* CaMn2GeN4 in P21/c: r2SCAN volume 11.3 A^3/atom
* MoCu2Te5 in P1, No. 1: r2SCAN+rVV10 volume 26.2 A^3/atom
* Sc4FeBr4F in P42/nnm, No. 134: r2SCAN+U volume 23.8 A^3/atom
* TiO2 in C2/c, No. 15: SCAN volume 16.0 A^3/atom; vs lab value: TiO2 (P42/mnm): volume 10.41 Å³/atom (diffraction)
* RuSr2IO6 in Pmn21, No. 31: r2SCAN volume 17.3 A^3/atom
* Y6O8(O2) in C2/m: r2SCANh volume 13.2 A^3/atom
* In2B in P21/m, No. 11: r2SCAN volume 20.4 A^3/atom
* Zr2(CN2)N2 in Immm: r2SCAN volume 15.2 A^3/atom
* Sc2SiTe5 in C2/m, No. 12: r2SCAN+rVV10 volume 30.5 A^3/atom
* MnCo2Si2 in C2/m: r2SCAN volume 12.1 A^3/atom
* TaCoSr3O7 in I4mm, No. 107: r2SCAN+U volume 13.6 A^3/atom
* TiNi5Ge in Immm: r2SCAN volume 11.4 A^3/atom